PET-OMat-S (machine-learned potential) gives AlLa2MnO6 (P4/mmm) a Voigt–Reuss–Hill shear modulus of 82.29 GPa, a VRH-averaged elastic modulus E of 211.4 GPa, a single-crystal elastic constant C11 of 289.2 GPa, a single-crystal elastic constant C12 of 111.8 GPa, a single-crystal elastic constant C13 of 130.5 GPa and a single-crystal elastic constant C33 of 181.3 GPa. GFN1-xTB (tight binding) predicts that Ga5AlNAs5 (Pm) has a Voigt–Reuss–Hill shear modulus of 30.08 GPa, a VRH-averaged elastic modulus E of 77.45 GPa, a Poisson's ratio νH in the Hill approximation of 0.287, a Vickers hardness predicted by an empirical model of 4.542 GPa, a longitudinal wave speed cL in a polycrystal of 4.525 km s⁻¹ and a polycrystalline transverse sound velocity of 2.471 km s⁻¹. MACE-MPA-0 (machine-learned potential) gives hafnium carbide (Fm-3m) (on the lattice of TiC) a Voigt–Reuss–Hill shear modulus of 290.5 GPa, a VRH-averaged elastic modulus E of 739.5 GPa, a single-crystal elastic constant C11 of 1117 GPa, a single-crystal elastic constant C12 of 255.8 GPa, a single-crystal elastic constant C44 of 222.2 GPa and a Poisson's ratio νH in the Hill approximation of 0.273. Experimentally, unstrained HfC (NaCl type, Fm-3m) has a Young's modulus of 424.4 GPa (298 K, sample density 11.94 g/cm3, not fully dense). Experimentally, unstrained HfC (cubic, Fm-3m) has a Poisson's ratio of 0.18. Experimentally, unstrained HfC (rock salt, Fm-3m) has a shear modulus of 179 GPa. PET-OMat-S (machine-learned potential) predicts that FeSi-type osmium monosilicide has a Voigt–Reuss–Hill shear modulus of 67.19 GPa, a VRH-averaged elastic modulus E of 181.8 GPa, a single-crystal elastic constant C11 of 233.3 GPa, a single-crystal elastic constant C12 of 191.8 GPa, a single-crystal elastic constant C44 of 139.6 GPa and a Poisson's ratio νH in the Hill approximation of 0.353. MACE-MPA-0 (machine-learned potential) gives Hg6ZnS7 (I-4m2) a Voigt–Reuss–Hill shear modulus of 16.13 GPa, a VRH-averaged elastic modulus E of 43.67 GPa, a single-crystal elastic constant C11 of 77.21 GPa, a single-crystal elastic constant C12 of 26.58 GPa, a single-crystal elastic constant C13 of 44.71 GPa and a single-crystal elastic constant C33 of 62.74 GPa. MACE-MPA-0 (machine-learned potential) predicts that CdHg2Te3 (Imm2) has a Voigt–Reuss–Hill shear modulus of 13.62 GPa, a VRH-averaged elastic modulus E of 36.26 GPa, a Poisson's ratio νH in the Hill approximation of 0.331, a longitudinal wave speed cL in a polycrystal of 2.834 km s⁻¹, a polycrystalline transverse sound velocity of 1.424 km s⁻¹ and a Debye temperature from elastic wave velocities of 142.8 K. PET-OMAD-S (machine-learned potential) gives B3InP4 (P-43m) a Voigt–Reuss–Hill shear modulus of 70.71 GPa, a VRH-averaged elastic modulus E of 178.6 GPa, a single-crystal elastic constant C11 of 202.3 GPa, a single-crystal elastic constant C12 of 86.91 GPa, a single-crystal elastic constant C44 of 80.98 GPa and a Poisson's ratio νH in the Hill approximation of 0.263. PET-OMAD-S (machine-learned potential) predicts that gallium antimonide has a Voigt–Reuss–Hill shear modulus of 26.31 GPa, a VRH-averaged elastic modulus E of 66.75 GPa, a single-crystal elastic constant C11 of 71.02 GPa, a single-crystal elastic constant C12 of 36.55 GPa, a single-crystal elastic constant C44 of 34.95 GPa and a Poisson's ratio νH in the Hill approximation of 0.268. When it is measured, the shear modulus is 34.2 GPa (isotropic average of measured elastic constants), the Young's modulus is 85 GPa (polycrystal, 298 K), the C11 is 88.4 GPa (at 298 K, from ultrasonic wave velocities), the C12 is 41.2 GPa (302 K, ultrasonic pulse-echo), the C44 is 43.3 GPa (single crystal, 298 K, adiabatic) and the Poisson's ratio is 0.248 (isotropic average of measured elastic constants). MACE-MPA-0+D3(BJ) (machine-learned potential) predicts that KO6ScZr2 (Amm2) has a Voigt–Reuss–Hill shear modulus of 48.97 GPa, a VRH-averaged elastic modulus E of 130.4 GPa, a Poisson's ratio νH in the Hill approximation of 0.332, a longitudinal wave speed cL in a polycrystal of 6.839 km s⁻¹, a polycrystalline transverse sound velocity of 3.431 km s⁻¹ and a Debye temperature from elastic wave velocities of 470.1 K. MACE-MPA-0 (machine-learned potential) predicts that Mg3MnO6Zn2 (P3m1) (remark: not the ground state) has a Voigt–Reuss–Hill shear modulus of 39.39 GPa, a VRH-averaged elastic modulus E of 106.7 GPa, a single-crystal elastic constant C11 of 185.4 GPa, a single-crystal elastic constant C12 of 104.8 GPa, a single-crystal elastic constant C13 of 90.30 GPa and a single-crystal elastic constant C33 of 164.8 GPa. MACE-MPA-0 (machine-learned potential) predicts that Ga4AlIn3P8 (R3m) has a Voigt–Reuss–Hill shear modulus of 37.73 GPa, a VRH-averaged elastic modulus E of 97.17 GPa, a single-crystal elastic constant C11 of 129.6 GPa, a single-crystal elastic constant C12 of 50.89 GPa, a single-crystal elastic constant C13 of 45.73 GPa and a single-crystal elastic constant C33 of 143.8 GPa. SevenNet-0 (machine-learned potential) gives AlBiMg10 (C2) a Voigt–Reuss–Hill shear modulus of 7.84 GPa and a VRH-averaged elastic modulus E of 22.04 GPa. PBE predicts that baddeleyite-type hafnia has a Voigt–Reuss–Hill shear modulus of 98.79 GPa, a VRH-averaged elastic modulus E of 255.2 GPa, a Poisson's ratio νH in the Hill approximation of 0.292, a longitudinal wave speed cL in a polycrystal of 5.801 km s⁻¹ and a polycrystalline transverse sound velocity of 3.146 km s⁻¹. As measured, it has a shear modulus of 109.2 GPa (powder, sonic resonance at room temperature) and a Young's modulus of 240 GPa (monoclinic, 298 K). As measured, HfO2 (phase not stated) has a Poisson's ratio of 0.2. SevenNet-0 (machine-learned potential) predicts that NbO6RuSr2 (P4/mmm) has a Voigt–Reuss–Hill shear modulus of 62.40 GPa, a VRH-averaged elastic modulus E of 165.4 GPa, a single-crystal elastic constant C11 of 269.4 GPa, a single-crystal elastic constant C12 of 103.2 GPa, a single-crystal elastic constant C13 of 98.13 GPa and a single-crystal elastic constant C33 of 285.5 GPa. PET-OMat-S (machine-learned potential) gives Co6Ge2Si (P-6) a Voigt–Reuss–Hill shear modulus of 84.89 GPa, a VRH-averaged elastic modulus E of 220.3 GPa, a single-crystal elastic constant C11 of 307.8 GPa, a single-crystal elastic constant C12 of 157.8 GPa, a single-crystal elastic constant C13 of 114.5 GPa and a single-crystal elastic constant C33 of 257.2 GPa. PET-OMAD-S (machine-learned potential) gives wurtzite silicon carbide a Voigt–Reuss–Hill shear modulus of 186.8 GPa, a VRH-averaged elastic modulus E of 433.5 GPa, a single-crystal elastic constant C11 of 489.7 GPa, a single-crystal elastic constant C12 of 112.3 GPa, a single-crystal elastic constant C13 of 39.69 GPa and a single-crystal elastic constant C33 of 550.5 GPa. Experimentally, SiC (phase not stated) has a shear modulus of 179 GPa (ceramic, 293 K, sintered). Experimentally, SiC (α, P63mc) has a Young's modulus of 490 GPa (single crystal, whisker, tensile modulus along whisker axis). SevenNet-0 (machine-learned potential) gives MnNa2O8V3 (R3) (remark: not the ground state) a Voigt–Reuss–Hill shear modulus of 30.53 GPa, a VRH-averaged elastic modulus E of 82.72 GPa, a Poisson's ratio νH in the Hill approximation of 0.355, a longitudinal wave speed cL in a polycrystal of 5.980 km s⁻¹, a polycrystalline transverse sound velocity of 2.838 km s⁻¹ and a Debye temperature from elastic wave velocities of 415.9 K. rigid-ion Morse (force field) gives ordered Sr0.5Ba0.5O (R-3m) (at 4 GPa) a Voigt–Reuss–Hill shear modulus of 37.60 GPa, a VRH-averaged elastic modulus E of 98.30 GPa, a single-crystal elastic constant C11 of 131.9 GPa, a single-crystal elastic constant C12 of 50.17 GPa, a single-crystal elastic constant C13 of 71.33 GPa and a single-crystal elastic constant C33 of 114.9 GPa. LAK predicts that hexagonal cadmium telluride has a Voigt–Reuss–Hill shear modulus of 14.44 GPa, a VRH-averaged elastic modulus E of 38.29 GPa, a single-crystal elastic constant C11 of 57.05 GPa, a single-crystal elastic constant C12 of 29.87 GPa and a single-crystal elastic constant C13 of 21.37 GPa. Measurements on CdTe (F-43m) find a shear modulus of 14.2 GPa and a Young's modulus of 35.9 GPa (ceramic, 298 K, hot pressed). PET-OMat-S (machine-learned potential) gives ordered TiGa0.5Al0.5 (Cmmm) a Voigt–Reuss–Hill shear modulus of 62.59 GPa, a VRH-averaged elastic modulus E of 157.5 GPa, a Poisson's ratio νH in the Hill approximation of 0.258, a longitudinal wave speed cL in a polycrystal of 6.199 km s⁻¹, a polycrystalline transverse sound velocity of 3.538 km s⁻¹ and a Debye temperature from elastic wave velocities of 464.8 K. PBEsol predicts that Cd2Te3Zn (P3m1) has a Voigt–Reuss–Hill shear modulus of 16.34 GPa, a VRH-averaged elastic modulus E of 43.57 GPa, a single-crystal elastic constant C11 of 68.01 GPa, a single-crystal elastic constant C12 of 31.50 GPa and a single-crystal elastic constant C13 of 29.18 GPa. PET-MAD-S 1.6 (machine-learned potential) gives ordered AlSb0.25As0.75 (P-43m) a Voigt–Reuss–Hill shear modulus of 36.72 GPa, a VRH-averaged elastic modulus E of 91.89 GPa, a single-crystal elastic constant C11 of 94.63 GPa, a single-crystal elastic constant C12 of 45.03 GPa, a single-crystal elastic constant C44 of 47.77 GPa and a Poisson's ratio νH in the Hill approximation of 0.251. LDA predicts that Al3As3GaSb (R3m) has a Voigt–Reuss–Hill shear modulus of 39.71 GPa, a VRH-averaged elastic modulus E of 99.70 GPa, a single-crystal elastic constant C11 of 127.5 GPa, a single-crystal elastic constant C12 of 40.70 GPa and a single-crystal elastic constant C13 of 34.18 GPa. PET-OMAD-S (machine-learned potential) gives Sc2YN3 (Immm) a Voigt–Reuss–Hill shear modulus of 141.0 GPa and a VRH-averaged elastic modulus E of 338.3 GPa.